Simulation summary

Sc3NiPt2In3 (P-62m) by r2SCAN → ρ(300 K) 38.0 uOhm cm
La$_{2}$NiP$_{2}$Pt (P$\bar{6}$m2) by r2SCAN → ρ(300 K) 42.0 uOhm cm
TmTl3 (Pm-3m) by r2SCAN → ρ(300 K) 17.0 uOhm cm
MgNb$_{3}$S$_{6}$ (P6$_{3}$22) by r2SCAN → ρ(300 K) 80.0 uOhm cm
AuCaSn (Imm2) by PBEsol + SOC → ρ(300 K) 27.0 uOhm cm
B$_{6}$Nb$_{5}$ (Cmmm) by r2SCAN → ρ(300 K) 12.0 uOhm cm
MoP (Pnma) by r2SCAN → ρ(300 K) 43.0 uOhm cm
Sc2Fe3Si (P63/mmc) by PBEsol → ρ(300 K) 66.0 uOhm cm
CSiTi$_{3}$ (Cmcm) by r2SCAN → ρ(300 K) 28.0 uOhm cm
alpha-BW (I4$_{1}$/amd) by PBEsol + SOC → ρ(300 K) 17.0 uOhm cm [expt.: BW (β, orthorhombic Bf CrB-type, Cmcm): resistivity 25 μΩ cm]
A15 Mo3Sn (Pm-3n) by r2SCAN → ρ(300 K) 18.0 uOhm cm
Ho4PdGa12 (Im-3m) by r2SCAN → ρ(300 K) 26.0 uOhm cm
YSc6S8 (Fm-3m) by r2SCAN → ρ(300 K) 34.0 uOhm cm
shandite Ni$_{3}$S$_{2}$Sn$_{2}$ by r2SCAN → ρ(300 K) 36.0 uOhm cm [expt.: resistivity 40 μΩ cm (polycrystal, 98% dense, 300 K, Linseis LSR3-800)]
Ge$_{2}$Mo$_{3}$SiTi$_{3}$ (P$\bar{6}$2m) by r2SCAN → ρ(300 K) 110.0 uOhm cm
gamma-CuTi-type AgZr by r2SCAN → ρ(300 K) 16.0 uOhm cm
OSi$_{3}$Ti$_{5}$ (P6$_{3}$/mcm) by r2SCAN → ρ(300 K) 50.0 uOhm cm
CV$_{2}$ (P$\bar{3}$m1) by r2SCAN → ρ(300 K) 24.0 uOhm cm
AgCu$_{4}$Zr (F$\bar{4}$3m) by r2SCAN → ρ(300 K) 31.0 uOhm cm
Al$_{6}$BaCu (P4/mmm) by r2SCAN → ρ(300 K) 18.0 uOhm cm
BNi$_{3}$ (Pnma) by r2SCAN → ρ(300 K) 17.0 uOhm cm [expt.: resistivity 21 μΩ cm (295 K)]
CdPd$_{2}$Sm$_{2}$ (P4/mbm) by r2SCAN → ρ(300 K) 42.0 uOhm cm
P$_{2}$Pd$_{15}$ (R$\bar{3}$) by r2SCAN → ρ(300 K) 19.0 uOhm cm
Au$_{2}$MgPd (P4/mmm) by PBEsol + SOC → ρ(300 K) 6.6 uOhm cm